{"compound": "Cd4Zn3Be13Te20", "space_group": "P-4m2, no. 115", "method": "r2SCAN+rVV10", "cell volume per atom [Å³/atom]": 25}
{"compound": "L12 FePt3", "method": "DFT (r2SCAN)", "cell volume per atom [Å³/atom]": 15, "experiment": "volume = 14.42 Å³/atom (diffraction)"}
{"compound": "AuAlSiTe4", "space_group": "I-4, no. 82", "method": "HSE06+D3", "cell volume per atom [Å³/atom]": 28}
{"compound": "MgGe2B12", "space_group": "Imma, no. 74", "method": "r2SCAN+rVV10", "cell volume per atom [Å³/atom]": 10}
{"compound": "CsTaTe3", "space_group": "P63/mmc, no. 194", "method": "r2SCAN+rVV10", "cell volume per atom [Å³/atom]": 36}
{"compound": "Na2BaO", "space_group": "I4/mmm, no. 139", "method": "DFT (r2SCAN)", "cell volume per atom [Å³/atom]": 29}
{"compound": "chalcopyrite CuGaTe2", "method": "r2SCAN+rVV10", "cell volume per atom [Å³/atom]": 27}
{"compound": "Sc2Zn2O", "space_group": "Fd-3m, no. 227", "method": "r2SCAN+rVV10", "cell volume per atom [Å³/atom]": 19}
{"compound": "Mn3Ir", "space_group": "P63/mmc, no. 194", "method": "DFT (r2SCAN)", "cell volume per atom [Å³/atom]": 14}
{"compound": "In2SnTe", "space_group": "I-42d", "method": "r2SCAN+rVV10", "cell volume per atom [Å³/atom]": 36}
{"compound": "PbTe2", "space_group": "I4/mcm", "method": "r2SCAN+rVV10", "cell volume per atom [Å³/atom]": 33}
{"compound": "Sc5HfN5", "space_group": "C2/m, no. 12", "method": "DFT (r2SCAN)", "cell volume per atom [Å³/atom]": 13}
{"compound": "Sn3TeSe2", "space_group": "Pnma, no. 62", "method": "r2SCAN+rVV10", "cell volume per atom [Å³/atom]": 29}
{"compound": "Nb4Sn", "space_group": "Cmmm, no. 65", "method": "DFT (r2SCAN)", "cell volume per atom [Å³/atom]": 19}
{"compound": "Sc4GaGe3O4", "space_group": "P-4m2, no. 115", "method": "DFT (r2SCAN)", "cell volume per atom [Å³/atom]": 16}
{"compound": "BaGaO3", "space_group": "P63/mmc, no. 194", "system": "non-spin-polarized", "method": "DFT (r2SCAN)", "cell volume per atom [Å³/atom]": 13}
{"compound": "Ta2NbN4", "space_group": "I4/mmm, no. 139", "method": "r2SCAN+rVV10", "cell volume per atom [Å³/atom]": 11}
{"compound": "PaAu2Sn", "space_group": "Fm-3m, no. 225", "method": "DFT-PBEsol", "cell volume per atom [Å³/atom]": 21}
{"compound": "ZrNbWO6(AsO4)", "space_group": "P42, no. 77", "method": "r2SCAN+rVV10", "cell volume per atom [Å³/atom]": 13}
{"compound": "C14 VBe2", "space_group": "P63/mmc, no. 194", "method": "DFT (r2SCAN)", "cell volume per atom [Å³/atom]": 10}
{"compound": "BiPo2Te2", "space_group": "R-3m, no. 166", "method": "rev-vdW-DF2", "cell volume per atom [Å³/atom]": 35}
{"compound": "Na2CuO2", "space_group": "Immm, no. 71", "method": "r2SCAN+U", "cell volume per atom [Å³/atom]": 13}
{"compound": "ScSiS", "space_group": "P3m1, no. 156", "method": "DFT-PBEsol", "cell volume per atom [Å³/atom]": 18}
{"compound": "BaAg8", "space_group": "P4/mbm, no. 127", "method": "DFT (r2SCAN)", "cell volume per atom [Å³/atom]": 22}